{"formula": "AgCo2Ta", "sg": "No. 123", "xc": "GGA-PBE", "unit-cell edge length a [Å]": 4.021, "c [Å]": 3.381}
{"formula": "NiGe", "case": "(001)-oriented film, ~12 Å thick", "xc": "GGA-PBEsol", "unit-cell edge length a [Å]": 3.433, "cell parameter along the b axis [Å]": 5.321, "mean nearest-neighbour (NN) spacing [Å]": 2.329, "distance between the outermost atomic planes [Å]": 10.26}
{"formula": "MoTaS2Se2", "sg": "No. 160", "case": "Cl_{Se} (next to 3 Mo), 1/8 substitution", "xc": "PBE+D3(BJ)", "unit-cell edge length a [Å]": 3.285, "c [Å]": 35.96, "⟨d_NN⟩ (dopant site, 3-fold coordination) [Å]": 2.479, "lattice volume change on a per-atom basis [%]": -1.472}
{"formula": "NbTiN2", "sg": "No. 141", "case": "S_{N}, 6.25% S-doped", "xc": "GGA-PBEsol", "unit-cell edge length a [Å]": 4.343, "c [Å]": 8.715, "⟨d_NN⟩ (dopant site, 6-fold coordination) [Å]": 2.384, "lattice volume change on a per-atom basis [%]": 3.487}
{"formula": "Al2Ga3P2As3", "sg": "No. 160", "xc": "GGA-PBE", "unit-cell edge length a [Å]": 3.993, "c [Å]": 48.88, "crystal density [g/cm^3]": 4.058, "mean nearest-neighbour (NN) spacing [Å]": 2.430, "minimum nearest-neighbour distance [Å]": 2.391}
{"formula": "Ge2SiN4", "sg": "Fd-3m", "case": "In substituting for Si, 1 in 8", "xc": "GGA-PBEsol", "unit-cell edge length a [Å]": 8.140, "⟨d_NN⟩ (dopant site, 4-fold coordination) [Å]": 2.067, "lattice volume change on a per-atom basis [%]": 2.547}
{"formula": "chalcopyrite AlAgSe2", "sg": "No. 122", "case": "Sn_{Al}, 1/8 substitution", "xc": "GGA-PBE", "unit-cell edge length a [Å]": 6.053, "c [Å]": 11.32, "⟨d_NN⟩ (dopant site, 4-fold coordination) [Å]": 2.723, "lattice volume change on a per-atom basis [%]": 2.622}
{"formula": "PtGe2", "sg": "No. 58", "xc": "GGA-PBEsol", "unit-cell edge length a [Å]": 5.780, "cell parameter along the b axis [Å]": 6.205, "c [Å]": 2.919, "crystal density [g/cm^3]": 10.80, "mean nearest-neighbour (NN) spacing [Å]": 2.500, "minimum nearest-neighbour distance [Å]": 2.500, "measured": "a = 5.779, b = 6.197, c = 2.914 Å (diffraction, on the paper's own axes)"}
{"formula": "NiIrGe2", "sg": "No. 31", "xc": "GGA-PBEsol", "unit-cell edge length a [Å]": 3.585, "cell parameter along the b axis [Å]": 5.332, "c [Å]": 6.042, "crystal density [g/cm^3]": 11.39, "mean nearest-neighbour (NN) spacing [Å]": 2.404, "minimum nearest-neighbour distance [Å]": 2.401}
{"formula": "InSbSe3", "case": "nanosheet", "xc": "r2SCAN meta-GGA", "unit-cell edge length a [Å]": 4.019, "distance between the outermost atomic planes [Å]": 6.552}
{"formula": "Sn2SiGe3", "sg": "No. 156", "xc": "r2SCAN meta-GGA", "unit-cell edge length a [Å]": 4.198, "c [Å]": 10.31}
{"formula": "AlGa3As3Sb", "sg": "No. 156", "case": "Si_{Ga} (site 3 of 3), 1/12 substitution", "xc": "GGA-PBE", "unit-cell edge length a [Å]": 4.158, "c [Å]": 13.55, "⟨d_NN⟩ (dopant site, 4-fold coordination) [Å]": 2.463, "lattice volume change on a per-atom basis [%]": -0.097}